Simulation summary

## MgTiZn6 (P4/mmm), neutral Zn-on-Mg antisite, 32-atom cell, from the pure elements
DFT-PBEsol results
E_f: 0.32 eV

## ScPtGa (Pnma), (010)-oriented surface, 8.7 Å thick film
r2SCAN+SOC results
E_vac − EF: 4.38 eV

## MnBiS2Br (C2/m)
revTPSS results
remark: not the ground state
max. atomic spin moment ms: 4.374 μB

## Nb3Ru5B2 (P4/mbm), neutral Ru vacancy (4-fold site), 40-atom cell, from the pure elements
optB88-vdW results
remark: doubtful: it includes the strain energy of another functional's geometry
E_f: 2.25 eV

## RaSr2S3 (P-3m1), (10-10)-oriented surface, 11.3 Å thick film
HISS results
remark: doubtful: it includes the strain energy of another functional's geometry
E_surf: 1.12 J/m2

## Cd3HgS2SeTe (Amm2)
DFT-r2SCAN results
mixing enthalpy with respect to Amm2 Cd4S2SeTe and Amm2 Hg4S2SeTe: 10.62 meV/atom

## AuSn (Pnma), (010)-oriented surface, 10.7 Å thick film
DFT-r2SCAN results
E_surf: 0.62 J/m2

## SrAu3Sn3 (Pmmn), (010)-oriented surface, 11.2 Å thick film
DFT-PBEsol results
E_vac − EF: 4.02 eV

## In6N5As (P3m1), neutral v_N (site 3 of 5), pure-element reservoirs, 36-atom supercell
DFT-r2SCAN results
E_f: 1.97 eV

## Sc3Ni8In (R3m)
HSE12 results
density of states N(E) averaged over approximately EF ± 0.4 eV: 0.494 states/eV per atom

## CaCd2 (P63/mmc)
DFT-PBEsol results
density of states N(E) averaged over approximately EF ± 0.4 eV: 0.461 states/eV per atom

## CsCu4Se3 (P4/mmm), neutral v_Se (8-fold site), periodic cell with 32 atoms
DFT (LDA) results
density of states N(E) averaged over approximately EF ± 0.4 eV: 0.575 states/eV per atom

## Mg2Ti3AlS8 (R-3m), neutral S vacancy (next to 1 Al, 1 Mg and 2 Ti), 28-atom cell, from the pure elements
DFT-PBEsol results
E_f: 3.52 eV

## RbLaTl2Br6 (R3), Se_Br (2-fold site), x_Se = 16.7%
DFT-HSE06 results
calculated largest energy gap near the Fermi level: 2.687 eV
calculated gap between the highest occupied and lowest unoccupied levels: 0.926 eV
net spin magnetization integrated over the cell: 1 μB
max. atomic spin moment ms: 0.439 μB

## Ti2GaN (P63/mmc), Sn_Ti, 1 in every 16 substituted
OFR2 results
density of states N(E) averaged over approximately EF ± 0.4 eV: 0.440 states/eV per atom

## Zr3TaSe8, neutral v_Se (site 3 of 4) in a sheet, pure-element reservoirs, 36-atom supercell
DFT-r2SCAN results
E_f: 2.71 eV

## La3NiIn3Ge2 (P-62m), (10-10) surface, 6.5 Å film
optB88-vdW results
E_vac − EF: 2.84 eV

## MgSc4PtCu2 (R-3m), (10-10)-oriented surface, 4.0 Å thick film
DFT-r2SCAN results
density of states N(E) averaged over approximately EF ± 0.2 eV: 1.150 states/eV per atom

## Ti3MoGa2 (Cmmm), (100)-oriented surface, 6.4 Å thick film
SG4 results
density of states N(E) averaged over approximately EF ± 0.2 eV: 1.281 states/eV per atom

## Mg2CdZn3S6 (P31m)
GLLB-SC results
effective mass of electrons: 0.23 m0

## Tl2ReBr6 (C2/m), atomically thin sheet, thickness of 2 layers
HSEsol results
remark: not the ground state
ionization potential (IP): 6.61 eV

## PtAgBi6 (R-3)
r2SCAN+SOC results
remark: doubtful
density of states N(E) averaged over approximately EF ± 0.4 eV: 0.515 states/eV per atom

## Mg2Cd3ZnTe6 (P-4m2), neutral Cd-on-Mg antisite, 24-atom cell
DFT-HSE06 results
calculated largest energy gap near the Fermi level: 1.982 eV
calculated gap between the highest occupied and lowest unoccupied levels: 1.982 eV

## zinc monoxide (P3m1), neutral v_O (site 1 of 6), periodic cell with 36 atoms
DFT-HSE06 results
calculated largest energy gap near the Fermi level: 2.246 eV
calculated gap between the highest occupied and lowest unoccupied levels: 2.246 eV
measured: undoped ZnO (P63mc): band gap 3.37 eV (powder, 10 K, photoluminescence)

## Ag7Cu2 (R-3)
DFT-r2SCAN results
unit-cell parameter a: 4.925 angstrom
c-axis lattice parameter: 20.66 angstrom

## Ba2As (Pnma), Sn_As, 1 in every 8 substituted
DFT-r2SCAN results
unit-cell parameter a: 8.269 angstrom
unit-cell parameter b: 5.097 angstrom
c-axis lattice parameter: 10.82 angstrom
average nearest-neighbor distance at the 9-coordinate dopant site: 3.630 angstrom
lattice volume change on a per-atom basis: 2.732 %

## HfCo4Ag (F-43m), neutral Ag_Hf, periodic cell with 24 atoms
DFT-PBEsol results
density of states N(E) averaged over approximately EF ± 0.4 eV: 1.222 states/eV per atom
spin polarisation of the electronic states near the Fermi level: -62.91 %
net spin magnetization integrated over the cell: 21.4 μB
max. atomic spin moment ms: 1.479 μB

## ZnWF6 (R-3), neutral Zn vacancy, 32-atom cell
GAM results
density of states N(E) averaged over approximately EF ± 0.4 eV: 0.836 states/eV per atom

## Ir2ZnGa (Fm-3m), Cd_Ga, 1 in every 8 substituted
DFT-HSE06 results
ΔE_sub: 2.36 eV

## CoNi7 (P-6m2)
r2SCAN+rVV10 results
density of states N(E) averaged over approximately EF ± 0.4 eV: 1.340 states/eV per atom
spin polarisation of the electronic states near the Fermi level: -78.93 %
max. atomic spin moment ms: 2.057 μB

## Sb4Te3 (R-3m), S_Te (3-fold site), x_S = 16.7%
DFT (LDA) results
calculated gap between the highest occupied and lowest unoccupied levels: 0.034 eV

## Zr6C2N, thin (101)-oriented layer, approximately 10 Å in thickness, {301}-oriented in the parent tetragonal frame, germanium in place of the outermost carbon
v2-sregTM results
density of states N(E) averaged over approximately EF ± 0.2 eV: 0.904 states/eV per atom